{"compound": "TiNbCo6", "space_group": "P4/mmm", "method": "r2SCAN+rVV10", "remark": "doubtful: it includes the strain energy of another functional's geometry", "ΔEf [eV/atom]": -0.06}
{"compound": "GeSi7C8", "space_group": "No. 156", "system": "-1% axial strain in the [0001] direction", "method": "GFN1-xTB (tight binding)", "me* [m₀]": 0.60}
{"compound": "CaFeCO4", "space_group": "No. 66", "method": "PBE+U", "cell volume per atom [Å3/atom]": 15.2}
{"compound": "CoPt", "space_group": "No. 221", "system": "lattice parameters set to CoFe values", "method": "DFT-PBEsol", "electronic density of states near the Fermi level (within about 0.2 eV) [states/eV per atom]": 1.756, "near-EF spin polarization [%]": -45.02, "elastic tensor component C12 [GPa]": 544.5, "elastic tensor component C44 [GPa]": 257.1, "largest local spin magnetic moment μ_spin [Bohr magnetons]": 1.195, "lab value": "unstrained CoPt (P4/mmm): ordered moment 1.7 μB (powder, for Co, neutron diffraction)"}
{"compound": "SnMoTe4", "space_group": "P3m1", "method": "r2SCAN+rVV10", "cell volume per atom [Å3/atom]": 29.3}
{"compound": "HfZrSnS6", "space_group": "No. 156", "method": "GW (G0W0 from PBE)", "theoretical smallest direct gap [eV]": 2.431}
{"compound": "CuAgAl2Se4", "space_group": "I-4", "system": "-1% biaxial strain in the (001) plane", "method": "DFT-PBEsol", "lattice constant a [angstrom]": 5.665, "c lattice constant [angstrom]": 11.26, "mass per unit volume [g cm⁻³]": 4.978, "mean nearest-neighbour (NN) spacing [angstrom]": 2.427, "distance from copper to the closest atom in its first coordination shell [angstrom]": 2.406, "longest Cu bond length in the first coordination shell [angstrom]": 2.406}
{"compound": "Ba3Si2", "space_group": "No. 96", "method": "PBE+D3(BJ)", "ΔEf [eV/atom]": -0.36}
{"compound": "InGa2As3", "space_group": "I-4m2", "method": "RPBE", "remark": "without LO-TO splitting", "highest phonon wavenumber at q = 0 (without LO–TO splitting) [cm-1]": 241}
{"compound": "zinc-blende AlP", "space_group": "F-43m", "system": "+1.2% biaxial strain in the (110) plane", "method": "PBEsol0", "theoretical band gap [eV]": 2.83, "lab value": "unstrained AlP (F-43m): band gap 2.45 eV (300 K)"}
{"compound": "Mg3Zn5O8", "space_group": "No. 6", "system": "Pm atomic arrangement with 42% mixed pairs", "method": "DFT (LDA)", "ΔEf [eV/atom]": -2.20}
{"compound": "Ti3Al5", "space_group": "No. 47", "system": "biaxial ε∥ = +1.5%, (001) plane", "method": "DFT-r2SCAN", "longest Ti bond length in the first coordination shell [angstrom]": 2.937, "strain perpendicular to the (001) plane [%]": -1.022}